DFT results

According to r²SCAN, sulvanite-type Cu3TaSe4 in P-43m (+2.4% uniaxial strain along [111]) (remark: without LO-TO splitting) has a top optical phonon of 279 cm⁻¹. According to GGA-PBE, ordered In0.5Al0.5P0.5Sb0.375As0.125 in R3m, rhombohedral (biaxial ε∥ = -1%, (0001) plane) (remark: without LO-TO splitting) has a top optical phonon of 408 cm⁻¹. According to PET-MAD-S 1.6 (machine-learned potential), Cr3TaCN3 in P3m1, trigonal (uniaxial ε_[0001] = +1.6%, ε⊥ = 0) (remark: without LO-TO splitting) has a top optical phonon of 698 cm⁻¹. According to PET-OMat-S (machine-learned potential), CuAu-I Ga0.5Al0.5As (-1% [001] uniaxial strain) (remark: without LO-TO splitting) has a top optical phonon of 359 cm⁻¹. At the GGA-PBE level, wurtzite cadmium telluride (-3% biaxial strain parallel to (0001), zero out-of-plane strain) (remark: without LO-TO splitting) shows a top optical phonon of 147 cm⁻¹. Experimentally, unstrained CdTe (F-43m) has a highest zone-centre phonon of 141 cm⁻¹ (Raman scattering). According to PBE+D3(BJ), indium monotelluride in P63/mmc, hexagonal (lattice fixed to that of InSe) (remark: without LO-TO splitting) has a top optical phonon of 238 cm⁻¹. According to GGA-PBEsol, Fe7Ru in P-6m2 (remark: without LO-TO splitting) has a top optical phonon of 328 cm⁻¹. At the PET-OMat-S (machine-learned potential) level, zinc-blende GaP in F-43m (+2% uniaxial strain along [110]) (remark: without LO-TO splitting) shows a top optical phonon of 345 cm⁻¹. Measurements on unstrained GaP (zincblende, F-43m) find a highest zone-centre phonon of 365 cm⁻¹ (quoted experimental phonon frequency). According to SevenNet-0 (machine-learned potential), GeZrO4 in Cmmm, orthorhombic (remark: without LO-TO splitting) has a top optical phonon of 750 cm⁻¹. Measurements on GeZrO4 (I41/a) find a highest zone-centre phonon of 802 cm⁻¹ (powder, Raman spectroscopy). According to GGA-PBEsol, In3NPAs in P3m1, trigonal (remark: without LO-TO splitting) has a top optical phonon of 486 cm⁻¹. At the PET-OMat-S (machine-learned potential) level, Cd3PBi in Cmme, orthorhombic (remark: without LO-TO splitting) shows a top optical phonon of 277 cm⁻¹. According to GGA-PBE, Ga5AlN6 in P3m1, trigonal (biaxial ε∥ = -2.4%, (10-10) plane) (remark: without LO-TO splitting) has a top optical phonon of 790 cm⁻¹. At the SevenNet-0 (machine-learned potential) level, Sr2OBr2 in Cmmm, orthorhombic (remark: without LO-TO splitting) shows a top optical phonon of 363 cm⁻¹. At the MACE-MPA-0 (machine-learned potential) level, Na3Ag3O2I2 in P-4m2, tetragonal (remark: without LO-TO splitting) shows a top optical phonon of 369 cm⁻¹. According to GGA-PBEsol, InGaTe3 in P63/mmc, hexagonal (remark: without LO-TO splitting) has a top optical phonon of 210 cm⁻¹. At the SevenNet-l3i5 (machine-learned potential) level, NiAgCu4 in Pm, monoclinic (remark: without LO-TO splitting) shows a top optical phonon of 253 cm⁻¹. According to GGA-PBEsol, Sc2AlN3 in I4/mmm, tetragonal (remark: without LO-TO splitting) has a top optical phonon of 710 cm⁻¹. At the PET-OMAD-S+D3(BJ) (machine-learned potential) level, CuAu-ordered Ga2SbAs in P-4m2 (+1.5% biaxial strain in the (100) plane) (remark: without LO-TO splitting) shows a top optical phonon of 244 cm⁻¹. According to rigid-ion Morse (force field), strontium germanate in R32, rhombohedral (at p = 5 GPa) (remark: without LO-TO splitting) has a top optical phonon of 903 cm⁻¹. At the Stillinger-Weber (force field) level, Cd3Zn3SSe5 in P3m1, trigonal (remark: without LO-TO splitting) shows a top optical phonon of 420 cm⁻¹. According to PBE+D3(BJ), ordered HfS0.5Se1.5 in P3m1, trigonal (biaxial ε∥ = +2%, (0001) plane) (remark: without LO-TO splitting) has a top optical phonon of 290 cm⁻¹. According to PET-OMat-S (machine-learned potential), K3TaBi2O9 in P4/mmm, tetragonal (remark: without LO-TO splitting) has a top optical phonon of 672 cm⁻¹. According to GGA-PBE, Rb2NiTe2 in Immm, orthorhombic (-2% [010] uniaxial strain) (remark: without LO-TO splitting) has a top optical phonon of 227 cm⁻¹. At the GGA-PBE level, ordered In0.5Ga0.5N in P3m1, trigonal (+1.5% biaxial strain parallel to (10-10), zero out-of-plane strain) (remark: without LO-TO splitting) shows a top optical phonon of 592 cm⁻¹.